DFT results

With a calculation of effective masses (r²SCAN on HSE06's structure, without spin-orbit coupling), we obtain for CdGeSiO5 (space group P2_1, no. 4) an average effective mass of holes of 11.25 mₑ, a conduction-band density of states effective mass of 0.47 mₑ, a minimum directional electron effective mass of 0.45 mₑ, an electron effective mass in the heaviest direction of 0.51 mₑ, a splitting between the lowest and next conduction bands at the conduction band minimum of 2.92 eV and a hole density-of-states effective mass of 8.72 mₑ.
Calculations on Sc2BeBC2 (space group Imm2) with DFT-r2SCAN yield a mean atomic volume of 10 Å³ per atom.
With DFT-PBE, we obtain for VLiO3 (space group R3c, no. 161) a magnetization M of 0.0 μ_B/atom.
With r²SCAN+U, we obtain for layered LiCoO2 (space group R-3m) an incompressibility of 164 GPa. When it is measured, the bulk modulus is 141 GPa (layered rhombohedral (O3), powder, 300 K, high-pressure synchrotron XRD).
Calculations on Pt4KP2 (space group Cmmm, no. 65) with DFT-r2SCAN yield a magnetization M of 0.0 μ_B/atom.
Calculations on YB3O6 (space group P-6m2, no. 187) with DFT-r2SCAN yield a ρ of 2.28 g/cm^3, a decomposition energy ΔEd (compound minus competing phases) of 97 meV per atom and a crystal binding energy relative to isolated atoms of 6.84 eV per atom.
Calculations on MoSnO3F2 (space group P1, no. 1) (gap: G0W0, wavelength: 589, thickness: 500) with G0W0 from r²SCAN yield a computed G0W0 band gap used for the scissor correction of the spectrum of 4.25 eV.
With DFT-r2SCAN, we obtain for Au2YLa2 (space group P4/mbm, no. 127) a mean atomic volume of 28 Å³ per atom.
With DFT-HSE06, we obtain for CdCs2Cl2F2 (space group I4/mmm, no. 139) a computed smallest direct band-gap energy Eg,dir of 5.53 eV.
Calculations on fluorite-type BaCl2 with DFT-r2SCAN (remark: without LO-TO splitting) yield a top zone-centre optical mode of 164 cm⁻¹.
Calculations on AuCl (space group I4_1/amd, no. 141) with optB86b-vdW yield a formation enthalpy of -0.3 eV per atom. Experiment gives AuCl (I41/amd) a formation enthalpy of -34.7 kJ/mol, or -0.18 eV/atom (298.15 K).
Calculations on Sr2NaSbO (space group Pmma, no. 51) with DFT-r2SCAN yield a ρ of 4.47 g/cm^3, a decomposition energy ΔEd (compound minus competing phases) of 28 meV per atom and a crystal binding energy relative to isolated atoms of 3.79 eV per atom.
With DFT-r2SCAN, we obtain for InKS2 (space group I-42d, no. 122) a formation enthalpy of -1.1 eV per atom.
Calculations on LaNi2RuB2 (space group Cccm) with DFT-r2SCAN yield a mean atomic volume of 12 Å³ per atom.
With DFT-r2SCAN, we obtain for CdPb6TeO10 (space group C222_1, no. 20) a mean atomic volume of 17 Å³ per atom.
Calculations on KCaI3 (space group Cmcm) with r²SCAN+rVV10 yield a magnetization M of 0.0 μ_B/atom.
Calculations on BaN (space group C2/m, no. 12) with DFT-r2SCAN (remark: the magnetic order is undecided) yield a magnetization M of 0.1 μ_B/atom.
With r²SCAN+rVV10, we obtain for NbRbBr6 (space group F-43m, no. 216) a formation enthalpy of -1.3 eV per atom.
Calculations on ZrGeSb (space group Pnma, no. 62) with DFT-r2SCAN yield a solar absorptivity of a planar surface of 50 %, a Q_LSP (−ε′/ε″) at 633 nm of 0.00 and a reflectivity at 633 nm of 44 %.
Calculations on NbAcO3 (space group Imma, no. 74) (wavelength: 633, thickness: 200) with PBEsol, for the best-conducting or the mean polarisation yield a lowest plasmon energy for the most conductive or the average polarisation of 2.71 eV.
Calculations on karrooite (Ti2MgO5) with DFT-r2SCAN yield a magnetization M of 0.0 μ_B/atom.
Calculations on TcSi (space group Pm-3m) with anisotropic Eliashberg theory in PBEsol yield an anisotropic Eliashberg Tc of 9.8 K.
With r²SCAN, of the electrons alone, at long wavelengths, we obtain for Ta2NaRbO6 (space group Amm2, no. 38) a refraction index of 2.178 and a linear birefringence of 0.043.
With r²SCAN with the coupling to phonons, we obtain for CaPdH (space group P4/mmm) an electronic specific heat coefficient γ calculated with r2SCAN of 2.84 mJ/(mol K²).
Calculations on HgNaF3 (space group P4_2/mmc, no. 131) with DFT-r2SCAN yield a formation enthalpy of -2.0 eV per atom.
Calculations on Ag2LiIBr2 (space group I-4m2, no. 119) with DFT-r2SCAN yield an optical dielectric constant calculated with r2SCAN of 3.82.
Calculations on NbTaBaO6 (space group Pmc2_1, no. 26) with DFT-PBEsol (remark: without LO-TO splitting) yield a top zone-centre optical mode of 824 cm⁻¹.
Calculations on LaPSeS3 (space group I4_1cd, no. 110) with r²SCAN+rVV10 yield a maximum Brillouin figure of merit n⁷p²/(ρv) of 1378 10⁻⁹ m² s/kg, a pressure dependence of the mean index of refraction d⟨n⟩/dP of 28.96 10⁻³ per GPa, a maximum stress-optic coefficient of 20.6 per TPa and a maximum acousto-optic figure of merit M2 for longitudinal waves of 49.18 10⁻¹⁵ s³/kg.
With harmonic phonons in HSE06 (as a correction to r²SCAN's), we obtain for NpLi5O6 (space group C2/m, no. 12) (element: Np) a lowest ω_opt(Γ) from HSE06 (< 0 if imaginary) of 129 cm⁻¹, a HSE06 highest zone-center phonon frequency without the non-analytical correction of 766 cm⁻¹, a wavenumber of the softest cell-doubling phonon with the HSE06 hybrid functional (negative when imaginary) of 67 cm⁻¹, a largest imaginary phonon frequency (HSE06, given as negative, 0 if none) of 0 cm⁻¹, an upper limit of the phonon spectrum calculated with HSE06 of 786 cm⁻¹ and a first moment of the normalized HSE06 phonon DOS of 348 cm⁻¹.
With isotropic Eliashberg theory in PBEsol, we obtain for AgMoLi2B4 (space group P-6m2, no. 187) a Tc (isotropic Migdal–Eliashberg) of 0.7 K.
With DFT-r2SCAN, we obtain for BeRu2Mg2B (space group F222, no. 22) a magnetization M of 0.0 μ_B/atom.
With DFT-r2SCAN, we obtain for Zn7Ag (space group Fm-3m, no. 225) a magnetization M of 0.0 μ_B/atom.